BaAg2SnTe4 [I222] by r2SCAN+rVV10 -> E_f -0.63 eV/atom
Zr11NbSbTe3 [P1, No. 1] by r2SCAN meta-GGA -> E_f -0.54 eV/atom
Sr2PdH4 [Pnma, No. 62] by r2SCAN meta-GGA -> E_f -0.63 eV/atom
NO2Cl [P21] by r2SCAN+rVV10 -> E_f -0.20 eV/atom
Tl2NiMnO6 [P2_1/m, No. 11] by r2SCAN+U -> E_f -1.22 eV/atom
YInS2 [R-3m, No. 166] by r2SCAN+rVV10 -> E_f -1.63 eV/atom
HgW2S4 [P-6m2] by r2SCAN+rVV10 -> E_f -0.72 eV/atom
Li4ZnAl [P3m1] by r2SCAN meta-GGA -> E_f -0.15 eV/atom
skippenite (Bi2TeSe2) by r2SCAN+rVV10 -> E_f -0.35 eV/atom; vs measured: formation enthalpy -128 kJ/mol, or -0.265 eV/atom
ZnBr3Cl [P21/m] by r2SCAN+rVV10 -> E_f -0.71 eV/atom
WO3 [P6_3cm, No. 185] by r2SCAN meta-GGA -> E_f -2.30 eV/atom; vs measured: WO3 (P21/c): formation enthalpy -842.9 kJ/mol
hexagonal SrNiO3 [P63/mmc] by r2SCAN+U -> E_f -1.85 eV/atom
InTaSe2 [P6_3/mmc, No. 194] by r2SCAN+rVV10 -> E_f -0.74 eV/atom
YSb2Te [P4/nmm, No. 129] by r2SCAN+rVV10 -> E_f -0.83 eV/atom
CsBeVO4 [F-43m, No. 216] by r2SCAN+rVV10 -> E_f -2.72 eV/atom
La3In3SnTe7 [R3] by r2SCAN+rVV10 -> E_f -1.07 eV/atom